Calculated properties

HSE06 gives Janus SnSSe (P3m1, #156) a computed band gap of 1.47 eV. In experiments on SnSSe (alloy, P-3m1), the band gap is 1.59 eV (nanostructure, diffuse reflectance).
HSE03 gives W<sub>2</sub>SSe<sub>3</sub> (P3m1, #156) a computed band gap of 1.15 eV.